Computed values

- MgZnO2 (Cmmm): DFT-PBE lattice constant a 7.881 Å, lattice constant b 7.887 Å, lattice constant c 3.302 Å
- WTiV2O8 (Pm): DFT-PBEsol lattice constant a 4.636 Å, lattice constant b 2.875 Å, lattice constant c 9.289 Å, density 6.192 g/cm³, mean distance to the nearest neighbour 1.909 Å, β of the conventional cell 90.93 °
- monoclinic W2Mo2S7Se (No. 6): PBE+D3(BJ) lattice constant a 6.345 Å, lattice constant b 3.171 Å, lattice constant c 10.98 Å, density 6.773 g/cm³, mean distance to the nearest neighbour 2.412 Å, β of the conventional cell 106.7 °
- SnSi3 (P-4m2), As substituting for Sn, 1 in 8: DFT-PBEsol lattice constant a 3.996 Å, lattice constant c 5.726 Å, mean distance from the doped site to its 4 nearest neighbours 2.442 Å, change in volume per atom -1.672 %
- tetragonal PtNiSi2 (No. 99): DFT-r2SCAN lattice constant a 3.288 Å, lattice constant c 4.834 Å
- TiSe (Pnma): DFT-PBEsol lattice constant a 6.397 Å, lattice constant b 3.410 Å, lattice constant c 6.174 Å, density 6.256 g/cm³, mean distance to the nearest neighbour 2.511 Å, shortest distance between two atoms 2.511 Å; vs lab value: a = 6.462, b = 3.494, c = 6.222 Å (diffraction, on the paper's own axes)
- tetragonal WMoCuAl5 (No. 123): DFT-PBEsol lattice constant a 3.758 Å, lattice constant c 8.187 Å
- hexagonal Li11Mg (No. 187): DFT-PBEsol lattice constant a 3.090 Å, lattice constant c 29.85 Å